Benchmark for PON9 (P21/c)

Volume
- lab: 14.06 Å³/atom (140 K, diffraction)
- calculated, HSE06+D3: 14.29 Å³/atom
- calculated, r²SCAN+rVV10: 13.53 Å³/atom